Calculations on ScRhPt2 [P4/mmm] (-2% uniaxial strain along [100]) with optB88-vdW yield a calculated band gap Eg of 0.00 eV.
With WC, we obtain for alpha-TiPd a calculated band gap Eg of 0.00 eV.
With SCAN, we obtain for PbGeSiN4 [Imma] a calculated band gap Eg of 0.45 eV.
Calculations on KNa2Au3SbP [R3m] with MVS yield a calculated band gap Eg of 0.62 eV.
With N12-SX, we obtain for Zr2SSeTe2 [P3m1] (on the lattice of Mo2SSeTe2) a calculated band gap Eg of 0.00 eV.
In experiments on unstrained In2S3 (I41/amd), the band gap is 2.12 eV (powder, optical characterisation). Calculations on In2S3 [R-3c] (-1% biaxial strain in the (11-20) plane) with HSE06 yield a calculated band gap Eg of 1.52 eV.
Calculations on SrMgSi [Pnma] with revM06 (remark: doubtful) yield a calculated band gap Eg of 1.44 eV.
With evGW0@r2SCAN, we obtain for BeMg3TeS3 [R3m] a calculated band gap Eg of 3.57 eV.